First-principles data

Task: estimate the DFT (r2SCAN) result for SrPt2Zn9 (space group I41/amd).
Answer: modulus of rigidity (G) 27.6 GPa, Young modulus 75.8 GPa, Poisson's ratio ν 0.37, mass per unit volume 9.08 g/cm3, incompressibility K 97.2 GPa and Ranganathan–Ostoja-Starzewski anisotropy index 1.1

Q: What does r2SCAN+U+rVV10 shifted to the HSE06 gap give for KAgCo2Cl6 (space group C2/c)?
A: The lowest photon energy with direct absorption coefficient α_dir ≥ 1 μm⁻¹ is 3.71 eV, the calculated absorption onset relative to the band gap is 0.07 eV, the lowest photon energy with direct absorption coefficient α_dir ≥ 10 μm⁻¹ is 4.06 eV, the α at 589 nm (direct transitions only) is 0.00 per μm and the photovoltaic efficiency limit of a 0.5 μm film from direct optical transitions is 0.5 %.

Task: estimate the DFT (r2SCAN) result for K3Cd2PuO6 (space group C2/m).
Answer: density of states effective mass for electrons 24 m₀, conduction band effective density of states N_c at 300 K 3e+21 cm⁻³, E(next same-spin CB) − E(lowest CB) 0.42 eV, hole effective mass 9.5 m₀, valence-band density-of-states effective mass 8.1 m₀ and 300 K effective density of valence-band states N_V 5.8e+20 cm⁻³

Q: What does GW (G0W0 from r2SCAN) give for bismuth niobate (space group Pnna)?
A: The calculated smallest direct gap is 4.60 eV, the quasiparticle weight at the valence band maximum is 0.74, the Z_CBM is 0.80, the calculated band gap with SOC is 4.32 eV and the calculated minimum direct band gap with spin-orbit coupling is 4.38 eV.
Experimentally, it has an optical gap of 3.08 eV (at an unstated temperature, by diffuse reflectance, on a polycrystal). Experimentally, BiNbO4 (P-1) has an optical gap of 3.36 eV (at an unstated temperature, by diffuse reflectance, on a polycrystal).